Calculated properties

Within PBE, LuAP (space group #167) is found to have a V/N of 10.0 Å^3/atom.
MnCo3 (space group #65) was studied in PBE, where its theoretical E_g equals 0.00 eV.
Within LDA, WMoN2 (space group #194) is found to have an average DOS within approximately ±0.2 eV of the Fermi level of 0.361 states/eV per atom.
InGaAl2O6 (space group #8) (+1.5% equibiaxial strain in (010)) was studied in MACE-MPA-0 (machine-learned potential), where its V/N equals 11.4 Å^3/atom.
Within PBE, Sr2TiRuO6 (space group #123) (pressurized to 4 GPa) (remark: doubtful) is found to have a near-E_F spin polarization of 21.38 % and a largest on-site spin moment of 0.363 μ_B.
Within PBEsol, FeNiSi4 (space group #166) is found to have a ΔH_f of -0.48 eV per atom.
CdZnGeO4 (space group #74) was studied in PBEsol, where its ΔH_f equals -1.42 eV per atom.
Na2TaNbO6 (space group #83) was studied in MACE-MPA-0 (machine-learned potential), where its V/N equals 12.4 Å^3/atom.
CdInAlO4 (space group #160) (ε_[11-20] = +1%, uniaxial) was studied in SevenNet-0+D3(BJ) (machine-learned potential), where its V/N equals 12.5 Å^3/atom.
Ga4P2AsSb (space group #111) was studied in SevenNet-0 (machine-learned potential), where its G_H equals 25.58 GPa, its Young's modulus (Voigt–Reuss–Hill average) equals 67.32 GPa, its elastic constant C11 equals 86.43 GPa, its elastic constant C12 equals 46.62 GPa, its elastic constant C13 equals 47.21 GPa and its elastic constant C33 equals 93.06 GPa.
Within GFN1-xTB (tight binding), Cu4Cl3Br (space group P3m1) (+2.4% uniaxial strain along [1-100]) is found to have a theoretical smallest direct gap of 1.799 eV.
La2Pt2GaAs (space group #44) was studied in optB88-vdW, where its ΔH_f equals -1.15 eV per atom.
Within PET-OMat-S (machine-learned potential), FePtPd2Ni4 (space group #25) (-0.5% equibiaxial strain in (010)) is found to have a V/N of 12.7 Å^3/atom.
Pb2SSe (space group #166) was studied in LDA, where its ΔH_f equals -0.57 eV per atom.
An ultrathin sheet of tungsten disulfide (in-plane strain: +1.6%, biaxial) was studied in GFN1-xTB (tight binding), where its E_strained − E_unstrained equals 6.422 meV atom⁻¹ and its mean in-plane 2D stress (positive = tensile) equals 2.100 N/m.
Within PBE0, PbHgSSe (space group #156) is found to have a theoretical E_g of 1.53 eV.
Within HSE06@PBE, GaPO4 (space group I-4) is found to have a theoretical E_g of 6.52 eV. Experimentally, GaPO4 (P3121) has a band gap of 7.1 eV.
Within r2SCAN, HCoO2 (space group #63) is found to have a V/N of 7.5 Å^3/atom. As measured, HCoO2 (P63/mmc) has a volume of 7.77 Å³/atom (diffraction).
HfZrNb2O8 (space group #25) (+2.25% (001) biaxial strain, out-of-plane dimension fixed) was studied in r2SCAN (remark: doubtful: the average over energy may be far from the value at the Fermi level itself, and can even change the other way), where its average DOS within approximately ±0.4 eV of the Fermi level equals 0.494 states/eV per atom.
Within revTPSS, CsCa4AsO3 (space group #187) is found to have an electron effective mass of 0.38 m₀.
Li2PdC2 (space group #164) was studied in PBE, where its V/N equals 13.4 Å^3/atom.
Within GFN1-xTB (tight binding), rock-salt vanadium carbide (space group #225) (pressurized to 15 GPa) is found to have a V/N of 8.3 Å^3/atom. When VC (Fm-3m) at ambient pressure is measured, the volume is 9.14 Å³/atom (diffraction).
Within vdW-DF-C09, CaHg3 (space group #221) is found to have an average DOS within approximately ±0.2 eV of the Fermi level of 0.426 states/eV per atom and a mean carrier speed at the Fermi energy of 8.882 10⁵ m/s.
Within PBE, YGaN2 (space group #156) (+1.2% equibiaxial strain in (0001)) (remark: doubtful: it includes the strain energy of another functional's geometry) is found to have an E_strained − E_unstrained of -1.621 meV atom⁻¹.